Computed values

Calculations on HfSi₇ (Fm3̄m) with PET-OMat-S (machine-learned potential) yield a longitudinal wave velocity of the polycrystalline aggregate of 4.891 km s⁻¹, a transverse acoustic velocity v_T in polycrystalline form of 1.922 km s⁻¹ and a θ_D from elastic constants of 262.0 K.
Calculations on WPt₂Cu (P4/mmm) (+1.5% (100) biaxial strain, out-of-plane dimension fixed) with EAM (force field) yield a lowest q = 0 optical phonon frequency ν_opt (minus sign if imaginary) of 64.46 cm-1.
With PET-OMat-S+D3(BJ) (machine-learned potential), we obtain for Zn₆SeSTe₄ (I222) (-1.6% biaxial strain parallel to (010)) a cell volume per atom of 22.7 Å^3/atom.
With PBEsol, we obtain for Au₂MgSiTe₄ (I4̄) a lowest q = 0 optical phonon frequency ν_opt (minus sign if imaginary) of 16.77 cm-1.
Calculations on RbCdBiI₆ (P312) (pressurized to 6 GPa) with r2SCAN+D3(BJ)-ATM yield a mean clamped-ion dielectric constant of 5.156, a n_avg (long-wavelength limit, mean over directions) of 2.271 and a birefringence (n_e − n_o) of -0.090.
With HSE06, we obtain for Mg₂BiAsP₂ (P1) an E_f of -0.33 eV atom⁻¹.
With MACE-MPA-0 (machine-learned potential), we obtain for InAgSn₈ (C222) (fixed AgAuSn₈ cell) (remark: without LO-TO splitting) a highest optical phonon frequency at Γ of 145 cm-1.
With HISS, we obtain for NbMo₄Si (Amm2) (ε_[001] = +2%, uniaxial) a calculated energy gap of 0.00 eV.
With HSE06, we obtain for Pt₃Ga (Pm3̄m) (fixed Pt₃Sn cell) a lowest q = 0 optical phonon frequency ν_opt (minus sign if imaginary) of 69.85 cm-1.
With rVV10, we obtain for As₄Se₃ (R3̄m) (pressurized to 3 GPa) a lowest q = 0 optical phonon frequency ν_opt (minus sign if imaginary) of 39.78 cm-1.
With HSE06, we obtain for Sr₂BiSbO₆ (R3̄) a calculated minimum direct band gap of 4.138 eV.
With HSEsol, we obtain for Ir₄PdAuZn₆ (I4/mmm) a cell volume per atom of 13.6 Å^3/atom.
With PBEsol, we obtain for Al2B4N5As (R3) a C13 of 79.65 GPa, a C33 of 317.4 GPa, a C44 of 74.24 GPa, a Poisson's ratio from the Hill-averaged bulk and shear moduli of 0.254, a longitudinal wave velocity of the polycrystalline aggregate of 9.857 km s⁻¹ and a transverse acoustic velocity v_T in polycrystalline form of 5.661 km s⁻¹.
Calculations on Ag₃AsS₄ (Pmn2₁) with r2SCAN yield a cell volume per atom of 22.6 Å^3/atom. Experiment gives it a volume of 22.33 Å³/atom (diffraction).
With rSCAN, we obtain for LiInTe₂ (R3̄m) (fixed LiLuTe₂ cell) (remark: doubtful: the gap is so narrow that the bands may be crossed or inverted) a calculated minimum direct band gap of 0.352 eV. Measurements on unstrained LiInTe2 (chalcopyrite, I-42d) find a band gap of 1.46 eV.
Calculations on AlSe (Fm-3m) (on the lattice of InSe) with r2SCAN yield a density of states N(E) averaged over approximately E_F ± 0.2 eV of 0.526 states/eV per atom and a mean Fermi velocity ⟨v_F⟩ of 7.558 10⁵ m/s.
Calculations on α-V₂O₅ (Pmmn) with r2SCAN+D3(BJ)-ATM yield a static dielectric constant of 17.3. Experiment gives V2O5 (Pmmn) a static permittivity of 13.84.
With HSE06, we obtain for BaPdH6 (R-3m) (on the lattice of SrPdH6) a calculated energy gap of 2.78 eV.
With TASK, we obtain for KBaP (F4̄3m) a calculated energy gap of 2.54 eV.
With MS-PBEl, we obtain for Ca₃Ga₂O₆ (I4/mmm) an E_f of -2.39 eV atom⁻¹.
With HSE06, we obtain for Mg₂CaBN₃ (P6₃/mmc) (-0.5% biaxial strain parallel to (0001)) a calculated minimum direct band gap of 1.992 eV, a strain energy of 0.423 meV/atom and an average in-plane stress (tensile positive) of -0.957 GPa.
With r2SCAN, we obtain for LaRu₂RhB₂ (Cmmm) (fixed YRu₂RhB₂ cell) a resistivity ρ at 300 K of 22.6 μΩ-cm.
Calculations on Mo₄IrRh₃ (I4/mmm) with HSE06 yield a cell volume per atom of 14.3 Å^3/atom.
Calculations on AgCd₂GaS₄ (I4̄2m) with PBEsol yield a conduction-band effective mass of 0.12 mₑ.
Calculations on CaMnF₆ (R3̄) (+1% biaxial strain parallel to (0001)) with PBEsol yield a magnetic moment of 0.38 μ_B/atom.
Calculations on 2H-BaNiO3 (P63/mmc) (+1% biaxial strain in the (0001) plane) with r2SCAN yield a lowest q = 0 optical phonon frequency ν_opt (minus sign if imaginary) of 27.18 cm-1, a mean clamped-ion dielectric constant of 5.484 and a n_avg (long-wavelength limit, mean over directions) of 2.342.
With r2SCAN+D3(BJ), we obtain for Sc₂Hf₂O₅Se₂ (I4/mmm) a calculated minimum direct band gap of 1.715 eV.
Calculations on Sr2Au3Si (Pmm2) with vdW-DF-cx yield a calculated energy gap of 0.00 eV.
Calculations on Cd4HgSeTe4 (I-4) (-1.2% uniaxial strain along [110]) with PBEsol (remark: without LO-TO splitting) yield a highest optical phonon frequency at Γ of 175 cm-1.
Calculations on ordered Ta₀.₅Nb₀.₅S₁.₇₅Se₀.₂₅ (P3m1) with HSE06 (remark: doubtful: it includes the strain energy of another functional's geometry) yield an E_f of -1.09 eV atom⁻¹.
With r2SCAN+SOC, we obtain for Cs₂HgBr₃Cl (Cm) a cell volume per atom of 38.9 Å^3/atom.
Calculations on ZnZr₂Ti (P4/mmm) with PBEsol (remark: doubtful: it relaxed to a cell whose proportions differ from the given one's by over 8%) yield a B_0 of 108 GPa.